Calculated properties

AlZnMgEu (F-43m), at 1.5 GPa | WC | density of states within about 0.2 eV of the Fermi level 0.689 states/eV per atom | mean Fermi velocity 3.936 10⁵ m/s | spin polarisation near the Fermi level 47.87 % | largest spin moment on one atom 6.600 μB
PtIrW2 (I4/mmm) | PET-OMat-S (machine-learned potential) | formation energy -0.24 eV per atom
Si2N2O (Cmc21), +1.12% shear strain between [001] and [100] | GGA-PBEsol | lowest optical phonon at the zone centre (negative if imaginary) 177.8 cm⁻¹ | mean electronic relative permittivity 3.405 | long-wavelength refractive index (mean over directions) 1.845 [measured: unstrained Si2N2O (sinoite, Cmc21): refractive index 1.74 (at 589 nm, least principal value)]
GaAl2BP4 (P3m1), +1.5% biaxial strain in the (0001) plane | optPBE-vdW | energy relative to the unstrained cell 4.975 meV/atom | mean in-plane stress, positive in tension 2.785 GPa
Ge3CO8 (P1), on the lattice of Si3CO8 | HISS | calculated smallest direct gap 7.434 eV
TaRbSCl4 (C2), -2% biaxial strain in the (010) plane | r²SCAN | lowest optical phonon at the zone centre (negative if imaginary) 46.05 cm⁻¹ | mean electronic relative permittivity 3.262 | long-wavelength refractive index (mean over directions) 1.806
Zn2HgCd3Te6 (Cm) | HSE | formation energy -0.54 eV per atom
B3P2Sb (P3m1) | r²SCAN+SOC | formation energy -0.06 eV per atom
TaGaCo2 (I4/mmm) | r²SCAN | volume 12.9 Å³ per atom [measured: TaGaCo2 (Fm-3m): volume 12.99 Å³/atom (diffraction)]
GaAl3N4 (P-43m), +1.5% biaxial strain in the (001) plane, other dimensions held | PET-MAD-S 1.6 (machine-learned potential) | energy relative to the unstrained cell 6.502 meV/atom | mean in-plane stress, positive in tension 6.293 GPa
Ca4MgCdPd4 (C2/m) | SOGGA | formation energy -0.57 eV per atom
In4TeSe2S (Cm) | r²SCAN+rVV10 | formation energy -0.61 eV per atom
Hf2NbTa3C6 (P3m1) | OFR2 | density of states within about 0.4 eV of the Fermi level 0.294 states/eV per atom
CsRbInGaO4 (I-4) | DFT-LDA | calculated band gap 2.26 eV
NiGaO3 (P63/mmc) | HSEsol | calculated band gap 0.00 eV
HfTi2Rh3Ni2B (Amm2) | GGA-PBEsol | bulk modulus 224 GPa
ilmenite-type ZnSnO3 (R-3) | evGW@r²SCAN | calculated band gap 4.04 eV [measured: optical gap 3.7 eV (at an unstated temperature, by optical absorption)]
In2Al3As5 (I-4m2), at 4 GPa | r²SCAN | volume 23.7 Å³ per atom
Pd2NiIr3Sc6 (Cmmm) | GGA-PBEsol | longitudinal speed of sound in a polycrystal 4.894 km/s | transverse speed of sound in a polycrystal 2.469 km/s | elastic Debye temperature 323.9 K
Mo2WVSi8 (Pmmm) | r²SCAN | electron-phonon coupling constant λ 0.237 | electrons' mean free path at 300 K 8.812 nm
Ti2In (Cmcm), -1.5% biaxial strain in the (001) plane | GGA-PBEsol | density of states within about 0.2 eV of the Fermi level 0.988 states/eV per atom | energy relative to the unstrained cell 6.539 meV/atom | mean in-plane stress, positive in tension -4.104 GPa
V2IrC (R3m) | PET-OMAD-S (machine-learned potential) | lowest optical phonon at the zone centre (negative if imaginary) 122.2 cm⁻¹
Co5Mo (P-62m) | EAM (force field) (remark: without LO-TO splitting) | highest zone-center phonon frequency 304 cm⁻¹
PdAg (P4/nmm), 4 + 4 superlattice | r²SCAN | density 11.10 g/cm³ | mean distance to the nearest neighbour 2.791 Å | lattice constant a 2.827 Å | lattice constant c 16.04 Å | mean distance from Ag to its 12 nearest neighbours 2.869 Å | mean distance from Pd to its 12 nearest neighbours 2.792 Å
ordered HgS0.5Se0.5 (I-42d) | GGA-PBEsol (remark: doubtful: two programs disagree under PBEsol) | formation energy -0.19 eV per atom
ZnMg3SeTe2S (Pm) | HSE | calculated band gap 2.42 eV
VZrBr6 (P-31m), at 1.5 GPa | DFT-LDA | net magnetic moment 0.00 μB per atom
AlZnY2 (Fm-3m) | GGA-PBEsol | formation energy -0.41 eV per atom
In2LaKI6 (R3) | evGW@r²SCAN | calculated smallest direct gap 4.818 eV
VTiTa2N4 (P4mm) | GGA-PBEsol | elastic constant C33 449.1 GPa | elastic constant C44 105.4 GPa | Poisson's ratio (Hill average) 0.302 | longitudinal speed of sound in a polycrystal 6.882 km/s | transverse speed of sound in a polycrystal 3.664 km/s | elastic Debye temperature 569.5 K
Ni2Y2Si (Immm) | r²SCAN | density of states within about 0.2 eV of the Fermi level 0.663 states/eV per atom | Drude plasma energy (mean over directions) 3.861 eV | resistivity times mean free path, ρλ (mean over directions) 13.47 10⁻¹⁶ Ω m²
NbHfZrN3 (P3m1) | HSE | density of states within about 0.2 eV of the Fermi level 0.273 states/eV per atom